When wolframite-type NiWO4 is calculated with PET-OMATPES (a learned potential that was trained on r²SCAN), at its own relaxed structure and not DFT's, the formation energy from the elements is -1.94 eV atom⁻¹. In the lab, NiWO4 (P2/c) shows a formation enthalpy of -1130 kJ/mol (298 K, Kubaschewski's thermochemical tables).

We ran DFT (PBEsol) on Cs2SO4 [Pnma] and found that its formation energy from the elements is -1.97 eV atom⁻¹. Experiment gives it a formation enthalpy of -1419 kJ/mol (orthorhombic H1_6, 298 K).

When zircon-type TmPO4 is calculated with BEEF-vdW, the formation energy from the elements is -3.05 eV atom⁻¹. Experimentally, TmPO4 (I41/amd) has a formation enthalpy of -1965 kJ/mol (powder, 298.15 K, oxide-melt solution calorimetry).

When klockmannite CuSe is calculated with BEEF-vdW, the formation energy from the elements is -0.12 eV atom⁻¹. Experimentally, it has a formation enthalpy of -39.5 kJ/mol (298 K).

When B19 TiPt [Pmma, no. 51] is calculated with r2SCAN meta-GGA, the formation energy from the elements is -1.00 eV atom⁻¹.

We ran BEEF-vdW on C15 MgCu2 and found that its formation energy from the elements is -0.14 eV atom⁻¹. Measurements on it find a formation enthalpy of -33.55 kJ/mol (calorimetry).

We ran r²SCAN+D4 on columbite-(Mn) (MnNb2O6) and found that its formation energy from the elements is -2.81 eV atom⁻¹.

When CsCl-type ScIr is calculated with HSE06 hybrid DFT, the formation energy from the elements is -1.22 eV atom⁻¹. In the lab, it shows a formation enthalpy of -179.4 kJ/mol (powder, direct synthesis calorimetry).